At the PET-OMat-S (machine-learned potential) level, RuNi2Ge6 [#164] (remark: without LO-TO splitting) shows a highest optical phonon frequency at Γ of 221 cm⁻¹. At the CHGNet 0.3.0 (machine-learned potential) level, an isolated sheet of ZnGeCl6 (remark: without LO-TO splitting) shows a highest optical phonon frequency at Γ of 293 cm⁻¹. According to PET-OMAD-S+D3(BJ) (machine-learned potential), Ga4TeSe3 [P3m1] (remark: without LO-TO splitting) has a highest optical phonon frequency at Γ of 303 cm⁻¹. According to PBE+D3, gallium arsenide (+2% equibiaxial strain in (110)) (remark: without LO-TO splitting) has a highest optical phonon frequency at Γ of 253 cm⁻¹. When unstrained GaAs (F-43m) is measured, the highest zone-centre phonon is 269 cm⁻¹ (far-infrared ellipsometry). At the PBEsol level, B4P2AsSb [#25] (+1% uniaxial strain parallel to [001]) (remark: without LO-TO splitting) shows a highest optical phonon frequency at Γ of 729 cm⁻¹. At the PET-OMat-S (machine-learned potential) level, FeSi-type RuSi [P213] (remark: without LO-TO splitting) shows a highest optical phonon frequency at Γ of 430 cm⁻¹. According to PET-OMAD-S (machine-learned potential), RbCuTe [#129] (+0.5% equibiaxial strain in (001)) (remark: without LO-TO splitting) has a highest optical phonon frequency at Γ of 134 cm⁻¹. According to PET-OMat-S (machine-learned potential), Cd5Sn [#155] (remark: without LO-TO splitting) has a highest optical phonon frequency at Γ of 99 cm⁻¹. At the PET-MAD-S 1.6 (machine-learned potential) level, Ti2CN [P-3m1] (remark: without LO-TO splitting) shows a highest optical phonon frequency at Γ of 722 cm⁻¹. According to PBE, YHF [#216] (external pressure of 8 GPa) (remark: without LO-TO splitting) has a highest optical phonon frequency at Γ of 1020 cm⁻¹. According to MACE-MPA-0 (machine-learned potential), CoPtGe2 [#4] (remark: doubtful: it relaxed to a cell whose proportions differ from the given one's by over 8%; without LO-TO splitting) has a highest optical phonon frequency at Γ of 243 cm⁻¹. According to SevenNet-l3i5 (machine-learned potential), NaH2P3O9 [#2] (remark: without LO-TO splitting) has a highest optical phonon frequency at Γ of 3345 cm⁻¹. According to EAM (force field), PbCu2 [#139] (remark: without LO-TO splitting) has a highest optical phonon frequency at Γ of 179 cm⁻¹. At the PET-OMat-S+D3(BJ) (machine-learned potential) level, zinc-blende ZnSe [F-43m] (remark: without LO-TO splitting) shows a highest optical phonon frequency at Γ of 209 cm⁻¹. In the lab, ZnSe (F-43m) shows a highest zone-centre phonon of 205 cm⁻¹ (zinc blende, powder, 300 K, Raman scattering). At the PET-MAD-S 1.6 (machine-learned potential) level, InGaAs2 [#156] (remark: without LO-TO splitting) shows a highest optical phonon frequency at Γ of 242 cm⁻¹. According to PET-OMat-S (machine-learned potential), Ti2WAl9 [#123] (remark: without LO-TO splitting) has a highest optical phonon frequency at Γ of 337 cm⁻¹. At the SevenNet-0 (machine-learned potential) level, Sn2CGe [R3m] (remark: doubtful: it relaxed to a cell whose proportions differ from the given one's by over 8%; without LO-TO splitting) shows a highest optical phonon frequency at Γ of 493 cm⁻¹. According to MACE-MPA-0 (machine-learned potential), Cu2InGaO4 [#164] (-2.4% uniaxial strain parallel to [1-100]) (remark: without LO-TO splitting) has a highest optical phonon frequency at Γ of 659 cm⁻¹. According to SevenNet-l3i5 (machine-learned potential), Na2TaNbO6 [#123] (remark: without LO-TO splitting) has a highest optical phonon frequency at Γ of 848 cm⁻¹. According to PBE, Ni2AuSn [#123] (remark: without LO-TO splitting) has a highest optical phonon frequency at Γ of 201 cm⁻¹. According to PBEsol, c-zirconia (external pressure of 4 GPa) (remark: without LO-TO splitting) has a highest optical phonon frequency at Γ of 584 cm⁻¹. In experiments on ZrO2 (monoclinic, P21/c) at ambient pressure, the highest zone-centre phonon is 753 cm⁻¹ (powder, Raman spectroscopy). According to PBE, Ca3In [#225] (remark: without LO-TO splitting) has a highest optical phonon frequency at Γ of 180 cm⁻¹. According to rVV10, L10 PtPd [#123] (-0.5% equibiaxial strain in (001)) (remark: without LO-TO splitting) has a highest optical phonon frequency at Γ of 195 cm⁻¹. At the PBEsol level, InAlSb2 [#31] (remark: without LO-TO splitting) shows a highest optical phonon frequency at Γ of 304 cm⁻¹.